AM05+U run on Hg2S3SeZn2 (P3m1) finished: mean electron effective mass = 0.07 electron masses
PBE run on B2 ScRu (Pm-3m) finished: density of states within about 0.2 eV of the Fermi level = 0.914 states/eV per atom, mean Fermi velocity = 5.245 10⁵ m/s, shear modulus (Hill average) = 53.64 GPa, Young's modulus (Hill average) = 143.2 GPa, elastic constant C11 = 240.4 GPa, elastic constant C12 = 96.42 GPa [experiment: Young's modulus = 155 GPa (B2)]
PBEsol run on ordered ZnTe0.75Se0.25 (Pm-3m) finished: volume = 21 Å³ per atom
PBEsol run on δ-titanium nitride, +3% uniaxial strain along [001] finished: density = 5.419 g/cm³, mean distance to the nearest neighbour = 2.093 Å, shortest distance from Ti to its first shell of neighbours = 2.093 Å, longest distance from Ti to its first shell of neighbours = 2.165 Å, mean transverse strain = -0.449 % [experiment: unstrained TiN (Fm-3m): density = 5.43 g/cm³ (theoretical (fully dense) value)]
r2SCAN run on AgAlMo3Nb3 (Pmm2), +2.4% uniaxial strain along [010] finished: longest distance from Mo to its first shell of neighbours = 3.165 Å, mean transverse strain = -0.583 %
SevenNet-l3i5 (machine-learned potential) run on L21 CoCu2Sn (remark: not the ground state) finished: formation energy = 0.2 eV per atom
AM05 run on SnC (P63mc) finished: volume = 16 Å³ per atom
GFN1-xTB (tight binding) run on AlAs (Pa-3) finished: Vickers hardness (empirical estimate) = 5.366 GPa, longitudinal speed of sound in a polycrystal = 5.121 km/s, transverse speed of sound in a polycrystal = 2.854 km/s, elastic Debye temperature = 352.1 K [experiment: AlAs (F-43m): Knoop hardness = 5 GPa, longitudinal speed of sound = 5.7 km/s (approximate, derived from GaAs/AlAs superlattice line frequencies with elastic model, along growth axis, Raman folded acoustic phonons); AlAs (sphalerite, F-43m): Debye temperature = 417 K]
PBE0@PBE run on Al4CdMgO8 (F-43m) finished: calculated band gap = 6.0 eV
PET-OMat-S+D3(BJ) (machine-learned potential) run on Cl2ILi (R-3m), at 3 GPa finished: volume = 26 Å³ per atom
B3LYP run on alumina (R-3), +1.5% shear strain between [1-100] and [0001] finished: calculated smallest direct gap = 8.117 eV [experiment: unstrained Al2O3 (α, R-3c): band gap = 8.7 eV (single crystal)]
PBE run on WRuSi4 (C2/m) finished: density of states within about 0.2 eV of the Fermi level = 0.332 states/eV per atom